Simulation summary

orthorhombic V$_{20}$GaSi$_{4}$C$_{7}$ (space group Cmm2), (221) slab by DFT-r2SCAN -> E$_{surf}$ 2.8 J m-2
MgMo2O5 (space group Cmcm) by r2SCAN+U -> heat of formation -2.2 eV atom⁻¹
orthorhombic Sr$_{2}$GeO$_{4}$ (space group Pna2$_{1}$), beryllium at an interstitial site by DFT-r2SCAN -> lattice volume expansion due to a single beryllium interstitial 20.9 Å³, M$_{tot}$(host cell + one Be atom) − M$_{tot}$(host cell) 0.00 μ_B
cubic CaPb$_{15}$Se$_{16}$ (space group Im$\bar{3}$m) by r2SCAN+rVV10 -> cell volume per atom 29 Å^3/atom
chalcopyrite LiAlTe$_{2}$ by r2SCAN+rVV10 -> density 4.03 g/cm3, energy above the convex hull of competing phases -56 meV per atom, E$_{coh}$ per atom 3.41 eV atom⁻¹
triclinic Pb$_{16}$AuZr$_{15}$O$_{48}$ (space group P1) by DFT-r2SCAN (remark: the magnetic order is undecided) -> net magnetic moment μ 0.0 Bohr magnetons per atom
L12 Cu$_{3}$Ag (space group Pm$\bar{3}$m), (111) slab by RPA, on RPBE's structures (remark: relaxed again to a volume 8% larger than its try's) -> CO adsorption energy E$_{ads}$ calculated within the random-phase approximation (RPA) -0.53 eV
tetragonal Ni$_{15}$ZnGe$_{4}$ (space group P4/mmm) by DFT-r2SCAN (remark: the magnetic order is undecided) -> net magnetic moment μ 0.1 Bohr magnetons per atom
Cu2MoBr6 (space group C2/m), (111) surface by r2SCAN+rVV10 -> work function 5.9 eV
monoclinic BaGaN (space group C2/m) by DFT-HSE06 -> cell volume per atom 24 Å^3/atom
monoclinic AgZnInSe$_{3}$ (space group Cm), carbon at an interstitial site by r2SCAN+rVV10, against HSE06's band edges -> donor ionisation energy (E$_{C}$ − E$_{D}$) 0.72 eV, depth ΔE of the deepest defect level from the closer of E$_{c}$ and E$_{v}$ 0.23 eV
monoclinic LiGeTaO$_{5}$ (space group P2$_{1}$/c) by DFT-r2SCAN -> density 5.63 g/cm3, energy above the convex hull of competing phases 5 meV per atom, E$_{coh}$ per atom 5.97 eV atom⁻¹
HfNbO4 (space group #109) by r2SCAN+rVV10 -> shear modulus G 83 GPa, elastic modulus (E) 224 GPa
Nb2MoCr (space group Immm) by DFT-r2SCAN -> density 8.73 g/cm3, energy above the convex hull of competing phases 200 meV per atom, E$_{coh}$ per atom 5.37 eV atom⁻¹, total density of states (TDOS) at E$_{F}$ 0.67 per eV per atom
wurtzite ZnS (space group P63mc) by DFT-r2SCAN -> cell volume per atom 20 Å^3/atom [measured: volume 19.81 Å³/atom (diffraction)]
Nb2NiSi2 (space group C2/m), (311) surface, no spin by DFT-r2SCAN -> work function 4.3 eV
monoclinic GdB$_{2}$O$_{4}$(OH) (space group P2$_{1}$) by r2SCAN+U, at the ground state's structure -> estimated energy separation from the Ce³⁺ 5d state to the conduction band minimum 0.96 eV
anti-Ruddlesden-Popper Ca4Sb2O (space group I4/mmm), start: r²SCAN by G0W0@r2SCAN -> smallest direct energy gap from single-shot GW with r²SCAN orbitals and eigenvalues 2.37 eV, energy difference between the lowest direct and fundamental quasiparticle gaps (G₀W₀, r²SCAN starting point) 0.24 eV
tetragonal LiCd$_{2}$InTe$_{4}$ (space group I$\bar{4}$2m) by HSE06+D3 -> cell volume per atom 32 Å^3/atom
orthorhombic FeNi$_{5}$Al$_{2}$ (space group Cmmm), (100) slab by DFT-r2SCAN -> E$_{surf}$ 2.4 J m-2
orthorhombic In$_{4}$SeS$_{5}$ (space group Pmmn) by r2SCAN+rVV10, without spin-orbit coupling, over all directions -> m$_{e}$* 0.15 m₀
tetragonal Mg$_{2}$Pt$_{3}$In (space group P4/mmm) by r2SCAN+rVV10 -> density 12.95 g/cm3, energy above the convex hull of competing phases 45 meV per atom, E$_{coh}$ per atom 4.85 eV atom⁻¹, total density of states (TDOS) at E$_{F}$ 0.23 per eV per atom
hexagonal Ti$_{35}$V (space group P$\bar{6}$m2) by DFT-r2SCAN -> cell volume per atom 17 Å^3/atom
Ni4Au2Si7 (space group C2/m), (51-3) surface, no spin by DFT-r2SCAN -> work function 4.9 eV